Calculated properties

BaPb2Bi (P4/mmm); r²SCAN; magnetic moment 0.0 μB/atom
Rh7Ge (P-6m2); r²SCAN; magnetic moment 0.0 μB/atom
Mo3S4 (P-1); r²SCAN; magnetic moment 0.1 μB/atom
RbTlBr3 (Fm-3m); HSEsol; magnetic moment 0.0 μB/atom
In2Pt4WHf3 (Cmmm); r²SCAN; magnetic moment 0.0 μB/atom
IBrCl2 (P-1); r2SCAN+D4; magnetic moment 0.0 μB/atom
HgAg2Br4 (Cmmm); GGA-PBEsol; magnetic moment 0.0 μB/atom
Th3Co (Cmcm); GGA-PBEsol; magnetic moment 0.0 μB/atom
Be3NiFe2 (P63/mmc); r²SCAN; magnetic moment 0.9 μB/atom
kagome Sn2Fe3 (R-3m); GGA-PBE; magnetic moment 1.2 μB/atom [observed: net moment 1.18 μB/atom (roughly, at 5 K)]
Rb2FeO3 (C2/c); r2SCAN+U; magnetic moment 0.0 μB/atom
MnCaO4 (I41/amd); r²SCAN; magnetic moment 0.2 μB/atom
Cu4AgLuS4 (P2/c); HSE; magnetic moment 0.0 μB/atom
ordered Hf0.75Ti0.25O (P-6m2); r²SCAN; magnetic moment 0.0 μB/atom
CoRb2S2 (Ibam); GGA-PBE; magnetic moment 0.0 μB/atom
BiTl3Cl6 (P42/mmc); GGA-PBE; magnetic moment 0.0 μB/atom
VCr2F6 (C2); r2SCAN+U; magnetic moment 0.6 μB/atom
CaZn2As2 (P-3m1); GGA-PBE; magnetic moment 0.0 μB/atom
GaZnPt (P42/mmc); r²SCAN; magnetic moment 0.0 μB/atom
HfU2 (P6/mmm); r²SCAN; magnetic moment 0.0 μB/atom
NbTlO3 (R-3); GGA-PBEsol; magnetic moment 0.0 μB/atom
B-site ordered inverse spinel Fe2NiO4 (P4122); r²SCAN; magnetic moment 0.3 μB/atom [observed: Fe2NiO4 (inverse spinel, Fd-3m): saturation moment per atom 0.333 μB (approximate, low temperature)]
orthorhombic NiGdO3; r²SCAN (remark: the magnetic order is undecided); magnetic moment 1.6 μB/atom [observed: saturation moment per atom 1.5 μB (powder, in a saturating field, 2 K, magnetization to 14 T)]
Ti2MnN2 (P4/nmm); r²SCAN; magnetic moment 0.0 μB/atom